At the GW (G₀W₀@LDA) level, Al₃As₂Sb (P3m1) (applied [11-20]–[1-100] shear of +3%) shows a computed smallest direct gap of 1.013 eV. According to GGA-PBEsol, CdSnPSb (R3m) has a volume of 29 Å³/atom. At the HSE06@PBE level, an ultrathin sheet of WMoTe₄ (+1% in-plane biaxial strain) shows an ionization energy of 4.9 eV. At the r²SCAN level, Mo₄SSeTe₆ (Pm) (+1.5% [010] uniaxial strain) shows a computed smallest direct gap of 0.935 eV. According to mBJ, zinc-blende gallium mononitride (F-43m) has a hole mass (harmonic mean over directions) of 0.479 m_e. In the lab, GaN (P63mc) shows a hole mass of 0.6 m_e (300 K). According to GGA-PBEsol, Ga2Al2GeO8 (C2/m) (at 3 GPa) has a lattice constant a of 11.80 Å, a lattice constant b of 2.943 Å, a lattice constant c of 9.270 Å, a density of 4.964 g/cm³, a mean distance to the nearest neighbour of 1.837 Å and a shortest distance from Ge to its first shell of neighbours of 1.834 Å. At the PBE+D3(BJ) level, NaAlTe₂ (Amm2) shows a volume of 28 Å³/atom. According to PET-MAD-S 1.6 (machine-learned potential), β1-divanadium hydride ((001) biaxial strain, ε = +3%) has an energy relative to the unstrained cell of 11.16 meV/atom and a mean in-plane stress, positive in tension of 6.263 GPa. At the GGA-PBE level, Pb2SSeTe2 (C2/m) shows a density of 6.185 g/cm³, a mean distance to the nearest neighbour of 2.797 Å, a lattice constant a of 15.29 Å, a lattice constant b of 7.258 Å, a lattice constant c of 9.547 Å and a β of the conventional cell of 127.7 °. At the PW91 level, nickel disilicide (Fm-3m) (at a pressure of 6 GPa) shows a volume of 13 Å³/atom. In the lab, NiSi2 (Fm-3m) at ambient pressure shows a volume of 13.17 Å³/atom (diffraction). At the GGA-PBEsol level, Mn₅O₈ (C2/m) ((001) biaxial strain, ε = +1%) (remark: doubtful: this method may have relaxed the cell to another structure than the given one) shows a net magnetic moment of 0.1 μB/atom. At the PBE+D3(BJ) level, Cu₄SbAs (P4mm) shows a density of states within about 0.2 eV of the Fermi level of 0.341 states/eV per atom. According to PET-OMat-S+D3(BJ) (machine-learned potential), In₂GaSe₃ (C2/m) has a bulk modulus of 26 GPa. At the SevenNet-0 (machine-learned potential) level, half-Heusler ScNiBi ((001) biaxial strain, ε = -2.4%) shows an energy relative to the unstrained cell of 10.70 meV/atom and a mean in-plane stress, positive in tension of -3.661 GPa. According to LDA, GeScSbS₄ (R3m) has a volume of 21 Å³/atom. At the r²SCAN level, zinc-blende ZrC (F-43m) shows a bulk modulus of 152 GPa. Measurements on ZrC (Fm-3m) find a bulk modulus of 206 GPa (298 K). At the GFN1-xTB (tight binding) level, TiSi3C4 (P-4m2) (+2.4% uniaxial strain along [001]) shows a volume of 11 Å³/atom. According to MACE-MPA-0 (machine-learned potential), Ti3V2CN4 (R-3m) has a bulk modulus of 242 GPa. At the r²SCAN level, Hf₂TiVO₈ (Cm) shows a lattice constant a of 12.52 Å, a lattice constant b of 3.866 Å, a lattice constant c of 6.724 Å, a density of 6.192 g/cm³, a mean distance to the nearest neighbour of 1.888 Å and a β of the conventional cell of 105.8 °. At the r²SCAN level, galena (lead monosulfide) (Fm-3m) (+2.4% [001] uniaxial strain) (remark: without LO-TO splitting) shows a highest zone-center phonon frequency of 65 cm-1. In experiments on unstrained PbS (Fm-3m), the highest zone-centre phonon is 65 cm⁻¹ (at 300 K). According to LDA, Sn₃Sb (Pmmm) (remark: without LO-TO splitting) has a highest zone-center phonon frequency of 128 cm-1. According to GGA-PBE, half-Heusler TiPtGe (F-43m) (+1% biaxial strain in the (111) plane, other dimensions held) has a computed band gap of 0.8 eV. According to SevenNet-l3i5 (machine-learned potential), rock-salt indium monophosphide (remark: without LO-TO splitting) has a highest zone-center phonon frequency of 107 cm-1. Experimentally, InP (zinc blende (B3), F-43m) has a highest zone-centre phonon of 306.9 cm⁻¹ (confocal micro-Raman). At the r²SCAN level, defect chalcopyrite cadmium indium telluride (I-4) (using the CdGa₂Te₄ cell parameters) shows a computed band gap of 1.3 eV. In experiments on unstrained CdIn2Te4 (I-4), the band gap is 1.15 eV (293 K, indirect, unpolarized, optical absorption).